DFT results

DFT (r2SCAN) gives CrNiSi2 in R3 a heat of formation of -0.3 eV atom⁻¹.
DFT (r2SCAN) predicts that ordered Sc0.75Al0.25N in P-43m has a total magnetic moment per atom of 0.0 μB per atom.
DFT (r2SCAN) gives TiAu6 intermetallic in I4/mmm a maximum atomic magnetic moment μ_max of 1.47 μB, a saturation magnetic polarisation Js of 0.00 T, an abs((N_↑ − N_↓)/(N_↑ + N_↓)) at EF of 0.00 % and an energy of the lowest non-ferromagnetic order relative to the ferromagnetic state of -74 meV per magnetic atom.
DFT (r2SCAN) predicts that the (01-12) surface of Fe6CoRhPt intermetallic in P-3m1 has a surface formation energy of 2.4 J/m².
r2SCAN+U gives Ho2CrO5 in C2/c (remark: 4f levels left out) a calculated direct gap Eg^dir of 2.10 eV.
r2SCAN+rVV10 gives In3AsS6 in R-3 a V/N of 22 Å³ per atom.
DFT (r2SCAN) gives CaAg2HfO4 in P2/c a V/N of 15 Å³ per atom.
DFT (r2SCAN) predicts that manganese aluminum silicide (MnAl2Si) in P42/mnm has a total magnetic moment per atom of 0.0 μB per atom.
DFT (r2SCAN) predicts that calcium iron tantalum nitride (Ca2Fe2TaN5) in Pnma has a calculated direct gap Eg^dir of 0.72 eV.
r2SCAN+U+rVV10 predicts that Ti2GeO5 in Imma has a total magnetic moment per atom of 0.0 μB per atom.
G₀W₀@r2SCAN gives ordered Ga0.75Al0.25N in Pmn21 a calculated direct–fundamental quasiparticle gap difference (G₀W₀, electron–hole interaction neglected) of 0.00 eV.
DFT (r2SCAN) gives GaAl2BN4 in P21 a heat of formation of -1.2 eV atom⁻¹.
DFT (r2SCAN) gives yttrium cobalt germanide (YCoGe) in Pnma a bulk modulus B0 of 94 GPa.
hybrid DFT (HSE06) predicts that cesium nickel oxide (CsNiO2) in P41212 has a calculated VBM–CBM gap of 3.1 eV.
DFT (r2SCAN) predicts that LiLu2TaO6 in Pmn21 has a heat of formation of -3.4 eV atom⁻¹.
DFT (r2SCAN) predicts that the (001) surface of PdAu in I41/amd has a work function of 5.3 eV.
DFT (r2SCAN) gives ordered Ba2Mg0.5Zn0.5IrO6 in P21/m a maximum atomic magnetic moment μ_max of 1.13 μB, a saturation magnetic polarisation Js of 0.00 T and an energy of the lowest non-ferromagnetic order relative to the ferromagnetic state of -34 meV per magnetic atom.
DFT (r2SCAN) gives SrBr2 in Pnma a relative energy E_rel of the rutile-type polymorph of 30 meV atom⁻¹.
DFT (r2SCAN) predicts that Au2Al3 intermetallic in R-3m has a heat of formation of -0.4 eV atom⁻¹.
DD-r2SCANH with spin-orbit coupling predicts that strontium oxide (SrO) in I-43d has a calculated VBM–CBM gap of 5.1 eV. In the lab, SrO (Fm-3m) shows a band gap of 5.7 eV.
DFT (HSE06) gives Ag2MnCO2F6 in C2/m (start: HSE06) a HSE06 band gap before the G0W0 quasiparticle correction of 3.05 eV.
r2SCAN+U+rVV10 gives chromium vanadium iodide (Cr2VI6) in Pnnm a total magnetic moment per atom of 1.2 μB per atom.
DFT (r2SCAN) gives indium tungsten oxide (InWO) in P-3 a heat of formation of -1.0 eV atom⁻¹.
DFT (r2SCAN) gives TiMoFe4 in F-43m a crystallographic density Dx of 7.75 g cm⁻³, a signed distance to the hull of all other phases (positive above) of 123 meV atom⁻¹, a cohesive energy per atom of 4.82 eV atom⁻¹ and a total density of states (TDOS) at EF of 1.00 per eV per atom.
DFT (r2SCAN) gives manganese technetium oxide (MnTc3O8) in C2/m a heat of formation of -1.8 eV atom⁻¹.
hybrid DFT (HSE06) gives MgSb2S4 in Cmc21 a calculated direct gap Eg^dir of 2.21 eV.
DFT (r2SCAN) predicts that ErZrSbO5 in P21/c has a crystallographic density Dx of 6.85 g cm⁻³ and a signed distance to the hull of all other phases (positive above) of 172 meV atom⁻¹.
r2SCAN+U predicts that cerium manganese chloride (CeMnCl6) in P42nm has a heat of formation of -2.0 eV atom⁻¹.
r2SCAN+U gives YCu3GaTc3O12 in R-3 a bulk modulus B0 of 228 GPa.
r2SCAN+rVV10 gives CuCoAuSe3 in P21/c (no spin) a heat of formation of -0.2 eV atom⁻¹.
DFT (r2SCAN) predicts that CaAu intermetallic in Cmcm has a total magnetic moment per atom of 0.0 μB per atom.
DFT (r2SCAN) gives ZnS in Pa-3 a heat of formation of -0.8 eV atom⁻¹. Experiment gives ZnS (F-43m) a formation enthalpy of -206 kJ/mol, or -1.07 eV/atom (298 K, thermochemical tables).